According to r²SCAN0, RTP (RbTiO(PO4)) has a calculated band gap of 5.99 eV. Experiment gives it an optical gap of 3.22 eV (along c, polarized transmission).